(111)-oriented Au surface (Fm-3m), 14.1 Å film by DFT-PBEsol => work function φ 5.3 eV [lab value: work function 5.3 eV (single crystal, (111) face)]
ZnTi, film with its surfaces parallel to the (110) planes, about 9 Å thick, with Al for the outermost Zn by DFT-PBEsol => work function φ 4.7 eV
(11-20)-oriented ZnCu surface (R-3m), 5.2 Å film by DFT-PBEsol => work function φ 4.1 eV
Co2ZrSi2 (I4/mmm), (100) surface, 3.7 Å film by DFT-r2SCAN => work function φ 4.6 eV
BiSbTe3, Mn on the Bi site in a sheet, 1 in 4 by DFT-PBEsol (remark: doubtful) => work function φ 4.6 eV
Rh (Fm-3m), (311) surface, 6.8 Å film by DFT-PBE => work function φ 4.7 eV [lab value: Rh (Fm-3m): work function 4.58 eV (effective work function)]
(111)-oriented L12 FePd3 surface (Pm-3m), 8.8 Å film by DFT-PBEsol => work function φ 5.1 eV
delafossite PdCoO2 (R-3m), (11-20) surface, 7.2 Å film by DFT-PBE => work function φ 4.7 eV [lab value: PdCoO2 (R-3m): work function 7.8 eV (single crystal, (0001) face, scanning tunnelling microscopy)]
Co2Sb (P4/nmm), (100) surface, 5.6 Å film by DFT (LDA) => work function φ 4.6 eV
(11-20)-oriented γ-MoC surface (P-6m2), 5.8 Å film by DFT (LDA) => work function φ 4.6 eV [lab value: MoC (phase not stated): work function 3.8 eV]
Ba2InBi (Amm2), (010) surface, 5.3 Å film by PW91 => work function φ 2.4 eV
(100)-oriented WTi surface (Cmmm), 4.7 Å film by DFT-PBEsol => work function φ 3.7 eV